With r2SCAN, we obtain for Cr4MgGa (P4/nmm) (on the lattice of Cr4AlGa) (remark: doubtful: the cells may be in different spin or electronic states, so their differences needn't come from the stated change) a ⟨dNN⟩ of 2.439 Å and an average distance from the Mg site to its 14 nearest neighbors of 2.769 Å.
With PBEsol, we obtain for orthorhombic Ag2SiTe3 (Imm2) (uniaxial strain ε = -1.5% along [100]) an elastic strain energy of 0.833 meV atom⁻¹ and a σ_uniaxial (tensile > 0) of -0.591 GPa.
Calculations on spinel Ni3Se4 (biaxial ε∥ = +1.5%, (001) plane) with HSE06 yield a computed energy band gap of 0.0 eV. In experiments on unstrained Ni3Se4 (C2/m), the band gap is 0 eV (metallic, no gap).
Calculations on orthorhombic Ag3PS4 (Pmn21) with r2SCAN yield a conduction-band effective mass of 0.25 m0.
Calculations on tetragonal YbSb2O4I (P4/mmm) with optPBE-vdW yield a volume per atom of 18 Å^3/atom.
With MACE-MPA-0 (machine-learned potential), we obtain for monoclinic Co3PdSiGe3 (Cm) (biaxial ε∥ = -1.6%, (100) plane) a volume per atom of 14 Å^3/atom.
Calculations on rhombohedral SbInPAs (R3m) (2 GPa) with LDA yield a density of electronic states g(E) within roughly 0.2 eV on either side of the Fermi level of 0.209 states/eV per atom and a Fermi-surface average of vF of 5.123 10⁵ m/s.
Calculations on trigonal SrSbAsO6 (P312) (+3% [1-100]/[0001] shear strain) with HSE06 yield a computed direct band gap of 5.168 eV and a median photon energy hν for optical transitions of 11.94 eV.
With PBEsol, we obtain for hexagonal intermetallic Co4RuNi (P-6m2) a density of electronic states g(E) within roughly 0.2 eV on either side of the Fermi level of 0.995 states/eV per atom, a spin polarisation in the vicinity of the Fermi level of -40.42 %, a largest atomic spin magnetic moment of 1.658 μ_B, a spin-orbit-induced magnetic anisotropy energy (positive for an easy axis) of -0.029 meV atom⁻¹, a magnetocrystalline anisotropy energy density (positive for an easy axis) of -0.421 MJ/m³ and an orbital magnetic moment of the most magnetic element of 0.067 μ_B.
Calculations on rhombohedral thallium manganese tin fluoride Tl4MnSnF12 (R-3m) (4 GPa) with HSE06 yield a computed energy band gap of 2.8 eV.
Calculations on tetragonal barium vanadium cobalt phosphide BaVCoP2 (I-4m2) with PBEsol yield a magnetization M of 0.1 μ_B/atom.
With PBEsol, we obtain for Ba2NiAl (R3m) a volume per atom of 35 Å^3/atom.
Calculations on rhombohedral nickel boride NiB4 (R-3m) (biaxial ε∥ = +0.8%, (0001) plane) with PBEsol yield a density of electronic states g(E) within roughly 0.2 eV on either side of the Fermi level of 0.179 states/eV per atom, an elastic strain energy of 1.003 meV atom⁻¹ and an average in-plane normal stress (+ tensile, − compressive) of 3.258 GPa.
With SCAN+rVV10, we obtain for KNa2VO4 (I-42m) a conduction-band effective mass of 2.25 m0.
Calculations on tetragonal intermetallic Ba5AuZn4 (P4/mmm) (uniaxial strain ε = +0.75% along [100]) with AM05 yield a density of electronic states g(E) within roughly 0.2 eV on either side of the Fermi level of 0.806 states/eV per atom.
Calculations on monoclinic intermetallic HfTa2W8 (C2/m) (uniaxial strain ε = -0.75% along [001]) with r2SCAN yield a cell parameter a of 16.46 Å, a lattice parameter b of 3.200 Å, a c lattice constant of 7.156 Å, a D_calc of 18.36 g/cc, a ⟨dNN⟩ of 2.740 Å and a minimum first-shell distance around Ta of 2.746 Å.
Calculations on Mg2SeS (P-4m2) (-3% uniaxial strain along [100]) with PBEsol yield an elastic strain energy of 3.455 meV atom⁻¹ and a σ_uniaxial (tensile > 0) of -1.536 GPa.
With PBEsol, we obtain for tetragonal Ag2Mg3P2S (P4/mmm) (8 GPa) a volume per atom of 16 Å^3/atom.
Calculations on trigonal titanium nickel boride TiNiB (P-3m1) (using the TiAuB cell parameters) with PBEsol yield a density of electronic states g(E) within roughly 0.2 eV on either side of the Fermi level of 0.671 states/eV per atom.
With r2SCAN+SOC, we obtain for trigonal Pb2Ge3C (P3m1) a formation enthalpy of 0.6 eV per atom.
With r2SCAN, we obtain for Ta2Mo5 (I4/mmm) an elastic stiffness c33 of 440.0 GPa, an elastic stiffness c44 of 90.51 GPa, a Hill-averaged Poisson ratio of 0.314, a longitudinal wave speed cL in a polycrystal of 5.686 km/s, a vt (polycrystal) of 2.961 km/s and an elastic Debye temperature θD of 389.7 K.
Calculations on VFe5S8 (Pm) (-0.8% biaxial strain in the (001) plane) with r2SCAN yield a longest S–X distance (X = first-shell neighbor) of 2.401 Å and a strain perpendicular to the (001) plane of 0.698 %.
With GFN1-xTB (tight binding), we obtain for Ge3Si2C (P3m1) (+1.5% uniaxial strain along [0001]) a density of electronic states g(E) within roughly 0.4 eV on either side of the Fermi level of 0.201 states/eV per atom, an elastic strain energy of 2.117 meV atom⁻¹ and a σ_uniaxial (tensile > 0) of 2.233 GPa.
Calculations on Ti2V2CN3 (Cmmm) (+1.2% uniaxial strain along [001]) with GFN1-xTB (tight binding) yield an elastic strain energy of 1.013 meV atom⁻¹ and a σ_uniaxial (tensile > 0) of 3.095 GPa.
Calculations on tetragonal intermetallic MnCo4Pd4 (I4/mmm) (using the MnCo4Ni4 cell parameters) with PBEsol yield a magnetization M of 1.1 μ_B/atom.
Calculations on hexagonal intermetallic La2PdNiSn2 (P-6m2) with PET-OMat-S (machine-learned potential) (remark: doubtful: it relaxed to a cell whose proportions differ from the given one's by over 8%) yield a formation enthalpy of -0.7 eV per atom.
With HSE06+D3(BJ), we obtain for trigonal Sn3VS7Se (P3m1) (biaxial ε∥ = -1%, (0001) plane) a largest atomic spin magnetic moment of 1.158 μ_B.
Calculations on C12H4F4At2O2 (P-1) with r2SCAN+D4 yield a computed direct band gap of 1.041 eV.
With r2SCAN, we obtain for Cu2SiSe3 (Cm) a power reflection coefficient at 589 nm of 29.10 %, a refractive index at a wavelength of 589 nm of 3.269, an extinction coefficient κ (λ = 589 nm) of 0.466, a refractive index at a wavelength of 193 nm of 2.403 and an extinction coefficient κ (λ = 193 nm) of 1.611.
With SevenNet-0+D3(BJ) (machine-learned potential), we obtain for LiScSn2O6 (R3) a Voigt–Reuss–Hill shear modulus of 65.39 GPa, a Young's modulus (Voigt–Reuss–Hill average) of 168.9 GPa, an elastic stiffness c11 of 231.0 GPa, an elastic stiffness c12 of 102.9 GPa, an elastic stiffness c13 of 89.98 GPa and an elastic stiffness c33 of 194.6 GPa.
With WC, we obtain for ScPt2Au (P4/mmm) a density of electronic states g(E) within roughly 0.2 eV on either side of the Fermi level of 0.113 states/eV per atom.
Calculations on tetragonal intermetallic HfFe4Al8 (I4/mmm) (7.5 GPa) with r2SCAN yield a magnetization M of 0.4 μ_B/atom.